Simulation summary

GaO3Sc (space group P3m1, trigonal) by PBE+D3(BJ) => V/N 11.9 Å³/atom
C3Hf3N2NbZr (space group Imm2, orthorhombic) by r2SCAN => V/N 12.0 Å³/atom
delta-TiH2 (space group Fm-3m) by PBE => V/N 7.2 Å³/atom; vs experimental value: volume 7.42 Å³/atom (diffraction)
CdP4 (space group P21/c, monoclinic) by PET-OMat-S+D3(BJ) (machine-learned potential) => V/N 19.9 Å³/atom; vs experimental value: volume 20.67 Å³/atom (diffraction)
Ge4VW (space group F222, orthorhombic) by PBE => V/N 15.4 Å³/atom
Ge4Pb3Si4Sn (space group Cm, monoclinic) by MACE-MPA-0 (machine-learned potential) => V/N 27.1 Å³/atom
galena (PbS) (space group Fm-3m) by PBEsol => V/N 25.7 Å³/atom; vs experimental value: volume 26.06 Å³/atom (250 K, diffraction)
NiMg (space group Pm-3m) by PBEsol => V/N 13.6 Å³/atom
GeHf2O8Sn (space group Immm, orthorhombic) by LDA => V/N 11.3 Å³/atom
body-centered tetragonal OZn by rigid-ion Morse (force field) => V/N 12.1 Å³/atom; vs experimental value: OZn (P63mc): volume 11.90 Å³/atom (298 K, diffraction)
CdMgTe2 (space group P3m1, trigonal) by PBEsol => V/N 33.8 Å³/atom
AsCl3F3KRb2 (space group Fmm2, orthorhombic) by SevenNet-l3i5+D3(BJ) (machine-learned potential) => V/N 25.1 Å³/atom